Simulation summary

Within r2SCAN, CaLaMgTaO6 (space group Pc) is found to have a cell volume per atom of 12 A^3/atom.
In the lab, KTaO3 (Pm-3m) shows a formation enthalpy of -1408 kJ/mol (perovskite, powder, calorimetry). Within r²SCAN+rVV10, KTaO3 (space group Pm-3m) is found to have a formation energy of -3.0 eV per atom.
Rh<sub>34</sub>S<sub>30</sub>Si (space group Pm-3m) (nonmagnetic calculation) was studied in r2SCAN, where its formation energy equals -0.5 eV per atom.
Cd<sub>3</sub>MgTe<sub>4</sub> (space group Amm2) was studied in r2SCAN, where its elastic shear modulus equals 14 GPa and its modulus of elasticity in tension equals 37 GPa.
AuC<sub>16</sub>Si<sub>15</sub> (space group Cm) was studied in r2SCAN, where its incompressibility equals 220 GPa.
Cs<sub>2</sub>HIS (space group P2<sub>1</sub>/m) was studied in G0W0 from r²SCAN (with r²SCAN's spin-orbit coupling added), where its calculated smallest direct gap from G0W0 with spin-orbit coupling equals 5.93 eV and its calculated ΔE<sub>g</sub> (direct minus fundamental, SOC-corrected G0W0) equals 0.00 eV.
Within r2SCAN, a (001)-oriented surface of GeHf<sub>3</sub>O<sub>8</sub> (space group I-42m) is found to have a specific surface energy of 1.4 J m⁻².
Fe<sub>3</sub>Ga<sub>2</sub>Mn<sub>4</sub> (space group P-1) was studied in r2SCAN, where its formation energy equals -0.1 eV per atom.